First-principles data

crystal & symmetry & system & theory & remark & result & measured \\
\hline
In$_{2}$Ga$_{3}$AlN$_{6}$ & Cm, #8 & - & DFT (PBEsol) & - & electron band mass 0.13 m₀ & - \\
NaLaHf2S6 & Amm2 & - & r2SCAN meta-GGA & - & electron band mass 0.48 m₀ & - \\
PbGe$_{2}$Si$_{2}$ & R3m, #160 & at 1 GPa & DFT (PBE) & - & density of electronic states g(E) within roughly 0.2 eV on either side of the Fermi level 0.089 states/eV per atom & - \\
Ru2Si & P63/mmc & - & PET-OMat-S (machine-learned potential) & - & formation energy from the elements -0.2 eV atom⁻¹ & - \\
Cu$_{2}$CdSnSe$_{4}$ & P$\bar{3}$m1, #164 & at 5 GPa & HSE06 hybrid DFT & - & calculated energy gap 0.0 eV & Cu2CdSnSe4 (I-42m) at ambient pressure: band gap 0.96 eV \\
ordered Ta$_{0.25}$Nb$_{0.75}$Se$_{2}$ & P2/m, #10 & +1% biaxial strain in the (100) plane & r2SCAN meta-GGA & - & volume 23 Å³/atom & - \\
ordered In$_{0.25}$Ga$_{0.75}$Te & P3m1, #156 & - & HSE06@PBE & - & calculated energy gap 0.6 eV & - \\
K$_{2}$Si$_{2}$O$_{5}$ & I4$_{1}$/a, #88 & - & MACE-MPA-0 (machine-learned potential) & - & volume 17 Å³/atom & K2Si2O5 (Cc): volume 15.15 Å³/atom (150 K, diffraction) \\
InAlNSb & P3m1, #156 & -2% uniaxial strain along [0001] & DFT (PBE) & - & strain averaged over the two transverse directions 0.588 % & - \\
Al$_{2}$BAs$_{3}$ & P3m1, #156 & - & DFT (PBE) & - & B$_{0}$ 76 GPa & - \\
VSnS$_{4}$ & P3m1, #156 & +1% biaxial strain in the (0001) plane, other dimensions held & PET-OMat-S+D3(BJ) (machine-learned potential) & - & ΔE vs. the undeformed cell 1.785 meV per atom; mean biaxial stress (tension positive) 1.411 GPa & - \\
GaNbO$_{4}$ & Cmmm, #65 & +1.5% biaxial strain in the (001) plane & DFT (PBE) & - & ΔE vs. the undeformed cell 4.628 meV per atom; mean biaxial stress (tension positive) 4.608 GPa & - \\
CrNbN$_{2}$ & P4/mmm, #123 & +1.6% uniaxial strain along [001] & MACE-MPA-0 (machine-learned potential) & - & ΔE vs. the undeformed cell 2.952 meV per atom; uniaxial stress (+ tensile, − compressive) 5.687 GPa & - \\
CdSnS$_{2}$ & R$\bar{3}$m, #166 & - & DFT (PBE) & - & G$_{Hill}$ 26.66 GPa; VRH Young's modulus 70.00 GPa; C11 99.87 GPa; C12 46.31 GPa; C13 45.73 GPa & - \\
Al$_{4}$Te$_{2}$SeS & P3m1, #156 & - & r2SCAN+D3(BJ) & - & electron band mass 0.44 m₀ & - \\
NbMoS$_{4}$ & R3m, #160 & - & optB88-vdW & - & formation energy from the elements -1.3 eV atom⁻¹ & - \\
AgCu2Al & F-43m & - & DFT (PBE) & - & density 7.716 g cm⁻³; average nearest-neighbor distance ⟨d$_{NN}$⟩ 2.636 Å; lattice parameter a 6.087 Å; average distance from the Al site to its 8 nearest neighbors 2.636 Å & - \\
CdSnGe$_{2}$O$_{4}$ & P4mm, #99 & - & rev-vdW-DF2 & doubtful: the gap is so narrow that the bands may be crossed or inverted & calculated energy gap 0.1 eV & - \\
ordered SnS$_{1.75}$Se$_{0.25}$ & Cm, #8 & +1% uniaxial strain along [001] & PBE+D3(BJ) & - & calculated direct band gap 1.140 eV & - \\
WC-type MoN & P$\bar{6}$m2, #187 & +0.8% biaxial strain in the (0001) plane & PET-MAD-S 1.6 (machine-learned potential) & - & volume 10 Å³/atom & unstrained MoN (P63mc): volume 10.01 Å³/atom (diffraction) \\
tetragonal SrTiO$_{3}$ & - & -3% biaxial strain in the (001) plane & AM05+U & - & ΔE vs. the undeformed cell 23.32 meV per atom; mean biaxial stress (tension positive) -10.39 GPa & - \\
NaNbO$_{3}$ & Pm$\bar{3}$m, #221 & - & GW (G0W0@PBE) & - & calculated energy gap 2.5 eV & band gap 3.29 eV (cubic perovskite) \\
Li$_{2}$BiAsF$_{12}$ & P$\bar{1}$, #2 & +0.5% uniaxial strain along [001] & vdW-DF & doubtful & electron band mass 2.05 m₀ & - \\
NaBiS$_{2}$ & R$\bar{3}$m, #166 & +0.8% biaxial strain in the (0001) plane & r2SCAN+D3(BJ) & - & calculated energy gap 1.7 eV & NaBiS2 (alloy, Fm-3m): band gap 1.4 eV (nanostructure, optical absorption) \\
ordered InSe$_{0.75}$S$_{0.25}$ & - & two-dimensional (2D) nanosheet, +1.6% biaxial strain in its plane & HSE06@PBE & - & calculated energy gap 2.0 eV & - \\
Cd$_{3}$Zn$_{2}$S$_{3}$Se$_{2}$ & Cm, #8 & +1.12% shear strain between [001] and [010] & DFT (PBEsol) & - & calculated direct band gap 0.943 eV & - \\
TiSiC$_{2}$ & P3m1, #156 & - & DFT (PBEsol) & - & density 3.583 g cm⁻³; average nearest-neighbor distance ⟨d$_{NN}$⟩ 1.935 Å; lattice parameter a 3.183 Å; c-axis lattice parameter 15.84 Å; average distance from the Ti site to its 4 nearest neighbors 2.002 Å & - \\
LuCo$_{4}$B & P6/mmm, #191 & spins ferromagnetic & DFT (PBEsol) & - & net magnetization 0.6 μB per atom & LuCo4B (P6/mmm): saturation moment per atom 0.357 μB \\
wurtzite GaP & - & - & GW (G0W0@PBE) & - & calculated direct band gap 2.170 eV & GaP (P63mc): band gap 2.19 eV (nanostructure, film, 10 K, photoluminescence excitation) \\
Mn2Pt3Ni3 & Pmmm & - & DFT (PBEsol) & - & density 14.25 g cm⁻³; average nearest-neighbor distance ⟨d$_{NN}$⟩ 2.572 Å; lattice parameter a 3.656 Å; b lattice parameter 3.733 Å; c-axis lattice parameter 7.441 Å; average distance from the Mn site to its 12 nearest neighbors 2.619 Å & - \\
InGa$_{3}$Al$_{2}$N$_{6}$ & Cm, #8 & - & PET-MAD-S 1.6 (machine-learned potential) & - & formation energy from the elements -0.9 eV atom⁻¹ & - \\
zinc-blende ZnSe & F-43m & - & DFT (PBE) & without LO-TO splitting & maximum zone-center phonon frequency (no LO-TO splitting) 195 1/cm & highest zone-centre phonon 205 cm⁻¹ (zinc blende, powder, 300 K, Raman scattering) \\